Simulation summary

[RPBE] ordered Mg0.5Cd0.5O (space group P-4m2): cell volume per atom = 15 Å3/atom
[r²SCAN+rVV10] Y2O3 (space group R-3c): cell volume per atom = 14 Å3/atom [expt.: Y2O3 (Ia-3): volume = 14.90 Å³/atom (295 K, diffraction)]
[AM05] WMoGe2Si2 (space group P1): cell volume per atom = 14 Å3/atom
[DFT-PBEsol] barite-type KO4Cl: cell volume per atom = 15 Å3/atom [expt.: volume = 14.80 Å³/atom (120 K, diffraction)]
[DFT-PBE] face-centered cubic Au: cell volume per atom = 18 Å3/atom [expt.: volume = 16.88 Å³/atom (293 K, diffraction)]
[SevenNet-l3i5 (machine-learned potential)] HfTiSiGeO8 (space group I-4m2): cell volume per atom = 11 Å3/atom
[PBE+D3(BJ)] Ga3Te2Se (space group Cm): cell volume per atom = 28 Å3/atom
[GFN1-xTB (tight binding)] ordered Sn0.125Ge0.25Si0.625 (space group Cm): cell volume per atom = 24 Å3/atom
[rigid-ion Morse (force field)] ordered Ge0.75Si0.25O2 (space group P2/m): cell volume per atom = 9 Å3/atom
[DFT-PBE] Sr2NiWO6 (space group I4/m) (remark: not the ground state): cell volume per atom = 13 Å3/atom [expt.: volume = 12.22 Å³/atom (diffraction)]
[rigid-ion Morse (force field)] SiO2 (space group P6_322) (remark: doubtful): cell volume per atom = 17 Å3/atom [expt.: SiO2 (P3221): volume = 12.58 Å³/atom (298 K, diffraction)]
[PET-OMat-S+D3(BJ) (machine-learned potential)] GaAl2AsSb2 (space group P3m1): cell volume per atom = 27 Å3/atom
[PET-OMat-S (machine-learned potential)] TaNbTiVSe8 (space group P-1): cell volume per atom = 22 Å3/atom
[PET-OMAD-S (machine-learned potential)] In4TeS3 (space group Pm) (remark: doubtful: it relaxed to a cell whose proportions differ from the given one's by over 8%): cell volume per atom = 25 Å3/atom
[DFT-r2SCAN] YSc2In2N5 (space group C2/m): cell volume per atom = 13 Å3/atom
[GFN1-xTB (tight binding)] ordered Sn0.125Si0.375Ge0.5 (space group P-43m): cell volume per atom = 24 Å3/atom